Calculated properties

| Compound | Space group | Method | Result | experiment |
|---|---|---|---|---|
| double perovskite Sr2InNbO6 | No. 14 | MACE-MPA-0 (machine-learned potential) | V/N 14 Å^3/atom | volume = 13.35 Å³/atom (diffraction) |
| Rb2Cu2TiS4 | No. 132 | r²SCAN | cell parameter a 5.593 Å; c-axis lattice parameter 13.29 Å | a = 5.605, c = 13.154 Å (153 K, X-ray diffraction) |